Simulation summary

Task: estimate the PBEsol result for CoGeIr [P6_3/mmc] (at 3 GPa).
Answer: density of states within about 0.2 eV of the Fermi level 0.683 states/eV per atom

Task: estimate the PBE result for C5Si4Ta [R3m].
Answer: density of states within about 0.2 eV of the Fermi level 0.267 states/eV per atom

Task: estimate the r2SCAN result for α-NbPd3 (-0.8% biaxial strain in the (100) plane).
Answer: density of states within about 0.2 eV of the Fermi level 0.449 states/eV per atom, mean Fermi velocity 4.767 10⁵ m/s, energy relative to the unstrained cell 1.571 meV/atom and mean in-plane stress, positive in tension -2.013 GPa

Q: What does rSCAN give for a freestanding sheet of Pt3SSe2Te3 (remark: doubtful)?
A: The density of states within about 0.2 eV of the Fermi level is 0.216 states/eV per atom.

Q: What does PBE give for C2Nb4PbZn [P-6m2]?
A: The density of states within about 0.2 eV of the Fermi level is 0.498 states/eV per atom.

Task: estimate the PBE+D3(BJ) result for NbS4Sn [P2/m] (-2.25% uniaxial strain along [010]).
Answer: density of states within about 0.2 eV of the Fermi level 0.407 states/eV per atom and uniaxial stress, positive in tension -2.702 GPa

Q: What does PBEsol give for CuIn2 [P-3m1] (at 1 GPa)?
A: The density of states within about 0.2 eV of the Fermi level is 0.326 states/eV per atom and the mean Fermi velocity is 11.21 10⁵ m/s.

Q: What does revPBE give for CoNiGeSi [P21] (+1% biaxial strain in the (001) plane)?
A: The density of states within about 0.2 eV of the Fermi level is 0.495 states/eV per atom.

Task: estimate the MS2 result for WGeO4 [Cmmm].
Answer: density of states within about 0.2 eV of the Fermi level 0.282 states/eV per atom

Task: estimate the PBEsol result for CuZr [Pm-3m].
Answer: density of states within about 0.2 eV of the Fermi level 1.346 states/eV per atom, mean Fermi velocity 3.000 10⁵ m/s, spin polarisation near the Fermi level -3.11 %, largest spin moment on one atom 0.085 μB and energy relative to the Cm structure 37.12 meV/atom

Task: estimate the LDA result for CSi3 [P2_1/m].
Answer: density of states within about 0.2 eV of the Fermi level 0.167 states/eV per atom

Q: What does rev-vdW-DF2 give for WN [P63/mmc]?
A: The density of states within about 0.2 eV of the Fermi level is 0.317 states/eV per atom and the energy relative to the I4/mmm structure is -158.9 meV/atom.

As measured, Fe3Ge (P63/mmc) has an ordered moment of 2 μB (hexagonal kagome, Mn3Sn type, for Fe).
Q: What does PBEsol give for ε-Fe3Ge?
A: The density of states within about 0.2 eV of the Fermi level is 0.678 states/eV per atom, the spin polarisation near the Fermi level is -30.82 % and the largest spin moment on one atom is 2.165 μB.

Q: What does PBE give for Hf3N4Ti [R-3m] (+0.8% biaxial strain in the (10-10) plane)?
A: The density of states within about 0.2 eV of the Fermi level is 0.332 states/eV per atom, the energy relative to the unstrained cell is 2.138 meV/atom and the mean in-plane stress, positive in tension is 4.013 GPa.

Experiment gives unstrained FeHO2 (goethite, Pnma) an ordered moment of 3.8 μB (for Fe).
Q: What does PBEsol give for FeHO2 [Pmn2_1] (+2.4% biaxial strain in the (001) plane, other dimensions held)?
A: The density of states within about 0.2 eV of the Fermi level is 0.497 states/eV per atom, the spin polarisation near the Fermi level is -98.06 %, the largest spin moment on one atom is 0.911 μB, the energy relative to the unstrained cell is 10.63 meV/atom and the mean in-plane stress, positive in tension is 10.16 GPa.

Q: What does revTPSS give for Co3GePd3Si2 [Pm] (+6.75% shear strain between [001] and [010])?
A: The density of states within about 0.2 eV of the Fermi level is 0.660 states/eV per atom, the spin polarisation near the Fermi level is -49.10 % and the largest spin moment on one atom is 1.287 μB.

Task: estimate the PBEsol result for a freestanding sheet of MoReS2Te2 (+2.4% uniaxial strain along a shortest lattice vector, other dimensions held).
Answer: density of states within about 0.2 eV of the Fermi level 0.572 states/eV per atom, energy relative to the unstrained cell 5.153 meV/atom and uniaxial stress, positive in tension 2.003 N/m

Task: estimate the PBE result for Ba2ZrTe4 [I4/mmm] (-2.4% biaxial strain in the (001) plane, other dimensions held) (remark: doubtful).
Answer: density of states within about 0.2 eV of the Fermi level 0.100 states/eV per atom

Q: What does PBEsol give for PdAuAg6 [P4/mmm] (-1% uniaxial strain along [001])?
A: The density of states within about 0.2 eV of the Fermi level is 0.236 states/eV per atom, the energy relative to the unstrained cell is 0.255 meV/atom and the uniaxial stress, positive in tension is -0.574 GPa.

Q: What does LDA give for Co2Cu [I4/mmm]?
A: The density of states within about 0.2 eV of the Fermi level is 1.401 states/eV per atom, the mean Fermi velocity is 2.383 10⁵ m/s, the spin polarisation near the Fermi level is -77.28 % and the largest spin moment on one atom is 1.594 μB.

Task: estimate the rVV10 result for AlAs2B [P3m1].
Answer: density of states within about 0.2 eV of the Fermi level 0.318 states/eV per atom

Task: estimate the LDA (VWN) result for Hg2AsF [R3m] (at 2 GPa).
Answer: density of states within about 0.2 eV of the Fermi level 0.225 states/eV per atom and mean Fermi velocity 5.039 10⁵ m/s

Q: What does rSCAN give for BiO3Ru [R3m]?
A: The density of states within about 0.2 eV of the Fermi level is 0.320 states/eV per atom and the largest spin moment on one atom is 0.780 μB.

Q: What does rev-vdW-DF2 give for Al2Cu [I4/mmm]?
A: The density of states within about 0.2 eV of the Fermi level is 0.347 states/eV per atom and the mean Fermi velocity is 11.53 10⁵ m/s.

Q: What does SCAN give for C3Ge2Si5 [I-4m2] (-1.6% biaxial strain in the (001) plane)?
A: The density of states within about 0.2 eV of the Fermi level is 0.217 states/eV per atom.

Task: estimate the revPBE result for a freestanding sheet of MoReS4.
Answer: density of states within about 0.2 eV of the Fermi level 0.542 states/eV per atom

Task: estimate the vdW-DF-cx result for C2HfSiTa2 [P-3m1] (at 10 GPa).
Answer: density of states within about 0.2 eV of the Fermi level 0.557 states/eV per atom

Q: What does rev-vdW-DF2 give for AlGa3N3Sb [P3m1] (+1% biaxial strain in the (0001) plane) (remark: doubtful)?
A: The density of states within about 0.2 eV of the Fermi level is 0.123 states/eV per atom.

Task: estimate the r2SCAN+rVV10 result for GeMoSi5W2 [Cm] (+3% biaxial strain in the (100) plane).
Answer: density of states within about 0.2 eV of the Fermi level 0.093 states/eV per atom

Q: What does optB88-vdW give for Sn2CGe [Pm] (remark: doubtful)?
A: The density of states within about 0.2 eV of the Fermi level is 0.363 states/eV per atom.

Task: estimate the vdW-DF-cx result for LuPtIn2 [P4/mmm].
Answer: density of states within about 0.2 eV of the Fermi level 0.537 states/eV per atom and mean Fermi velocity 6.957 10⁵ m/s

Q: What does r2SCAN give for BLaNNi [P4/nmm] (+2.4% biaxial strain in the (110) plane, other dimensions held)?
A: The density of states within about 0.2 eV of the Fermi level is 0.456 states/eV per atom, the energy relative to the unstrained cell is 15.83 meV/atom and the mean in-plane stress, positive in tension is 7.657 GPa.